First-principles data

| compound | space group | measured | theory | remark | result |
|---|---|---|---|---|---|
| Ca3Al4O9 | Cmm2 | - | HSE06 hybrid DFT | - | energy of formation -3.14 eV/atom |
| tetragonal BeF$_4$Mg | I4$_1$/amd, tetragonal | - | r2SCAN meta-GGA | - | net moment 0.00 μB/atom |
| trigonal KO$_6$Rb$_3$Te$_2$ | P$\bar{3}$, trigonal | - | r²SCAN+rVV10 | - | mean electron mass 1.32 m_e |
| orthorhombic Cu$_2$O$_4$W | Cmc2$_1$, orthorhombic | - | r²SCAN+U | - | density 6.80 g/cm³; energy above competing phases 22 meV/atom |
| rhombohedral RhTe$_6$Zr$_2$ | R$\bar{3}$m, rhombohedral | - | r2SCAN meta-GGA | - | energy above competing phases 40 meV/atom; states at Fermi level 0.43 per eV per atom |
| orthorhombic HfMnP | Pnma, orthorhombic | saturation moment per atom = 0.6667 μB (orthorhombic TiNiSi-type, 2 K, magnetometry) | r2SCAN meta-GGA | - | largest atomic moment 2.35 μB; magnetisation 0.56 T; size of the spin polarisation at Fermi level 48 %; lead of parallel spins over the best other order 14 meV per magnetic atom |
| rhombohedral Ba$_4$CoNb$_3$O$_{12}$ | R$\bar{3}$m, rhombohedral | - | r2SCAN meta-GGA | the magnetic order is undecided | largest atomic moment 2.47 μB; magnetisation 0.02 T; size of the spin polarisation at Fermi level 29 %; lead of parallel spins over the best other order 0.0 meV per magnetic atom |
| monoclinic In$_2$Se$_7$Y$_4$ | P2$_1$/m, monoclinic | - | r2SCAN meta-GGA | - | volume 28.9 Å³/atom |